DFT results

PaCaSb2 (R-3m)
functional: DFT (r2SCAN)
mean atomic volume: 32.2 Å3/atom

TiTa$_{11}$WSi$_{3}$B$_{14}$ (#59)
functional: DFT (r2SCAN)
mean atomic volume: 11.0 Å3/atom

Mo$_{5}$TcGe$_{6}$Si$_{6}$ (#13)
functional: DFT (r2SCAN)
mean atomic volume: 14.9 Å3/atom

NaSr$_{2}$Y$_{2}$Os$_{6}$Si$_{6}$ (#139)
functional: DFT (r2SCAN)
mean atomic volume: 20.6 Å3/atom

LiAgSiS$_{3}$ (#20)
functional: r2SCAN+rVV10
mean atomic volume: 20.2 Å3/atom

Sc$_{4}$Sn$_{3}$ (#220)
functional: r2SCAN+rVV10
mean atomic volume: 23.6 Å3/atom

calcium metatantalate (CaTa$_{2}$O$_{6}$) (#162)
functional: DFT (r2SCAN)
mean atomic volume: 13.3 Å3/atom
measured: CaTa2O6 (Pnma): volume = 12.41 Å³/atom (diffraction)

Sr4CdSn11O16 (P1)
functional: DFT (r2SCAN)
mean atomic volume: 18.2 Å3/atom

CsCo4Ge3 (P4/mmm)
functional: r2SCAN+rVV10
mean atomic volume: 18.8 Å3/atom

Mo9Al24H (Cm), no spin
functional: DFT (r2SCAN)
mean atomic volume: 14.5 Å3/atom

RaSrTa2O7 (Immm)
functional: hybrid DFT (HSE06)
mean atomic volume: 14.8 Å3/atom

AlTa4S8 (R3m)
functional: DFT (r2SCAN)
mean atomic volume: 19.2 Å3/atom